crystal & symmetry & case & lab value & method & remark & result \\
\hline
tetragonal Ga$_3$BN$_2$P$_2$ & #115 & - & - & PET-OMAD-S (machine-learned potential) & - & K$_0$ 140 GPa \\
monoclinic ordered VS$_{1.5}$Se$_{0.5}$ & #6 & - & - & r²SCAN+rVV10 & - & formation energy -1.06 eV atom⁻¹ \\
Cd3Hg2Zn3S8 & P3m1 & at 1.5 GPa & - & r²SCAN+SOC & - & volume 22.7 Å³ per atom \\
trigonal Mg$_3$Cd$_3$Se$_5$Te & #156 & - & - & mBJ & - & electron band mass 0.22 mₑ \\
monoclinic Zn$_3$AsCl$_3$ & #6 & - & - & DFT (r2SCAN) & - & theoretical bandgap energy 1.58 eV \\
tetragonal FeInAl$_2$ & #139 & - & - & SevenNet-0 (machine-learned potential) & - & elastic stiffness constant C$_{44}$ 23.72 GPa; ν$_{VRH}$ 0.398 \\
orthorhombic Cd$_2$Zn$_3$Se$_4$Te & #44 & - & - & DFT (r2SCAN) & doubtful & mean clamped-ion dielectric constant 6.840; polarization-averaged long-wavelength refractive index 2.615 \\
tetragonal CaCu$_2$Ge$_2$ & #139 & - & - & TM & - & electronic density of states near the Fermi level (within about 0.2 eV) 0.308 states/eV per atom \\
tetragonal Al$_2$GeTe & #122 & shear strain of +1.5% between the [100] and [001] directions & - & DFT-LDA & - & energy relative to the unstrained structure 0.696 meV per atom; σ$_{shear}$ 0.570 GPa \\
trigonal In$_3$GaAl$_2$N$_6$ & #156 & - & - & AM05 & - & harmonic average of the effective mass of holes over crystal directions 0.405 mₑ \\
tetragonal HfPd$_5$Al & #123 & - & - & DFT (PBEsol) & - & volume 15.6 Å³ per atom \\
monoclinic Ca$_5$B$_3$O$_9$F & #8 & under 2 GPa & - & DFT (r2SCAN) & - & lowest zone-center optical phonon frequency (negative if imaginary) 26.09 cm^-1; mean clamped-ion dielectric constant 2.804; polarization-averaged long-wavelength refractive index 1.675 \\
tetragonal MnInSn & #107 & - & - & hybrid DFT (HSE06) & - & electronic density of states near the Fermi level (within about 0.2 eV) 0.393 states/eV per atom; electron spin polarization in an energy window around E$_F$ -11.47 %; maximum local spin moment 4.438 μ_B \\
trigonal ordered Mg$_{0.5}$Hg$_{0.5}$Te & #156 & under 1 GPa & - & PET-MAD-S 1.6 (machine-learned potential) & - & volume 33.8 Å³ per atom \\
orthorhombic Hf$_3$SiO$_8$ & #71 & - & - & PET-OMat-S+D3(BJ) (machine-learned potential) & - & volume 11.3 Å³ per atom \\
tetragonal beryllia (BeO) & #136 & +1.5% uniaxial strain parallel to [100] & unstrained BeO (P42/mnm): volume 6.97 Å³/atom (diffraction) & DFT-LDA & - & volume 7.0 Å³ per atom \\
rhombohedral Pd$_4$Cu$_3$ & #146 & - & - & DFT (r2SCAN) & - & electronic density of states near the Fermi level (within about 0.2 eV) 0.728 states/eV per atom \\
rhombohedral SrCaNBr & #166 & - & - & SCAN+rVV10 & - & volume 22.1 Å³ per atom \\
monoclinic ordered In$_{0.5}$Ga$_{0.5}$S & #15 & - & - & DFT (PBEsol) & - & electron band mass 0.30 mₑ \\
hexagonal ordered MgTe$_{0.25}$Se$_{0.75}$ & #186 & - & - & PBEsol+D3 & - & theoretical bandgap energy 2.47 eV \\
tetragonal MgPt$_2$Ga & #139 & - & - & LDA (VWN) & - & electronic density of states near the Fermi level (within about 0.2 eV) 0.214 states/eV per atom; Fermi velocity averaged over the Fermi surface 10.69 10⁵ m/s \\
tetragonal Ba$_5$Sb$_2$OTe & #123 & - & - & MACE-MPA-0 (machine-learned potential) & - & K$_0$ 32 GPa \\
Ag2ZnPbTe4 & I-42m & at 3 GPa & - & PBEsol+D3(BJ) & - & electronic density of states near the Fermi level (within about 0.2 eV) 0.310 states/eV per atom \\
orthorhombic HfTi$_2$GeO$_8$ & #44 & - & - & hybrid DFT (HSE06) & - & formation energy -2.94 eV atom⁻¹ \\